AgAl (P2/m, monoclinic); PET-MAD-S 1.6 (machine-learned potential); volume: 16.4 Å3/atom [lab value: AgAl (R-3m): volume = 17.18 Å³/atom (diffraction)]
BaGaSiH (P3m1, trigonal); PET-OMAD-S (machine-learned potential); volume: 20.0 Å3/atom [lab value: volume = 21.11 Å³/atom (diffraction)]
w-BN; r2SCAN+rVV10; volume: 5.9 Å3/atom [lab value: BN (F-43m): volume = 5.91 Å³/atom (diffraction)]
NbAs (P6<sub>3</sub>/mmc, hexagonal); r2SCAN; volume: 17.8 Å3/atom [lab value: NbAs (I41md): volume = 17.39 Å³/atom (diffraction)]
ordered Mg<sub>0.5</sub>Zn<sub>0.5</sub>O (P4/mmm, tetragonal); AM05+U; volume: 9.2 Å3/atom
LiI (Fm-3m, cubic), +0.75% biaxial strain in the (001) plane; LDA; volume: 24.9 Å3/atom [lab value: unstrained LiI (Fm-3m): volume = 27.00 Å³/atom (diffraction)]
rock-salt KBr (Fm-3m, cubic); r2SCAN+D3(BJ); volume: 34.9 Å3/atom [lab value: volume = 35.94 Å³/atom (diffraction)]
TaTiMoP<sub>3</sub> (P3m1, trigonal); PET-OMat-S (machine-learned potential); volume: 15.2 Å3/atom